Simulation summary

## LiBa3Nb2O5(BO3)2F (Amm2)
DFT-r2SCAN results
volume per atom: 14 Å3/atom

## Ag2CuAsSe4 (I-42m)
DFT-HSE06 results
volume per atom: 25 Å3/atom

## Ta16B15 (Cmcm)
DFT-r2SCAN results
volume per atom: 11 Å3/atom

## AgCdAlTe3 (C2221)
DFT-r2SCAN results
volume per atom: 32 Å3/atom

## Li2CdZn2Ge3P4S4 (P-4)
DFT-HSE06 results
volume per atom: 21 Å3/atom

## La5Zn2O2 (Ima2)
r²SCAN+rVV10 results
volume per atom: 26 Å3/atom

## Al3VO6 (R3)
r²SCAN+U results
volume per atom: 9 Å3/atom

## Ti8Ta5N15 (P-1)
DFT-r2SCAN results
volume per atom: 10 Å3/atom

## As3Se4 (C2/m)
r²SCAN+rVV10 results
volume per atom: 23 Å3/atom

## Ge2Si4As (P-3m1)
r²SCAN+D4 results
volume per atom: 22 Å3/atom

## TiV5C6 (C2/m)
DFT-r2SCAN results
volume per atom: 9 Å3/atom

## La3Al4O7 (I4/mmm)
DFT-r2SCAN results
volume per atom: 13 Å3/atom

## GeSe2 (I41/a)
r²SCAN+rVV10 results
volume per atom: 29 Å3/atom

## CeVO3 (P21/m)
r²SCAN+U results
volume per atom: 12 Å3/atom
expt.: CeVO3 (Pm-3m): volume = 11.86 Å³/atom (diffraction)

## LiNb6C5O2 (R-3m)
DFT-r2SCAN results
volume per atom: 11 Å3/atom

## La3B15H2 (I4/mmm)
DFT-r2SCAN results
volume per atom: 10 Å3/atom

## Li2SrSiTe4 (Pnma)
r²SCAN+rVV10 results
volume per atom: 33 Å3/atom

## CuMg4V3O12 (I-42d)
DFT-HSE06 results
volume per atom: 11 Å3/atom

## Be2Nb2O7 (C2/c)
DFT-HSE06 results
volume per atom: 10 Å3/atom

## Cs2HgSnTe4 (P4/nbm)
r²SCAN+rVV10 results
volume per atom: 39 Å3/atom

## CsAu3 (P-62m)
rev-vdW-DF2 results
volume per atom: 32 Å3/atom

## YIr3B (Pm-3m)
r²SCAN+rVV10 results
volume per atom: 15 Å3/atom

## Hg(NH2)Cl (Pmma)
r²SCAN+rVV10 results
volume per atom: 15 Å3/atom

## BSb3N (P321)
DFT-r2SCAN results
volume per atom: 23 Å3/atom

## SrSc3Te6 (C2/m)
DFT-PBEsol results
volume per atom: 33 Å3/atom

## stishovite (SiO2)
DFT-HSE06 results
volume per atom: 8 Å3/atom
expt.: volume = 7.77 Å³/atom (diffraction)

## Ba2Bi6O8Se3 (P-4m2)
BEEF-vdW results
volume per atom: 23 Å3/atom

## NbV3O4(PO4)4 (Pm)
r²SCAN+U results
volume per atom: 12 Å3/atom

## Ge3Te4 (R-3m)
rev-vdW-DF2 results
volume per atom: 28 Å3/atom

## TiVO4 (Aem2)
DFT-r2SCAN results
volume per atom: 11 Å3/atom

## LaCrO3 (Pnma)
r²SCAN+U results
volume per atom: 12 Å3/atom
expt.: volume = 11.71 Å³/atom (298 K, diffraction)

## HgSi18C18 (P3m1)
DFT-r2SCAN results
volume per atom: 11 Å3/atom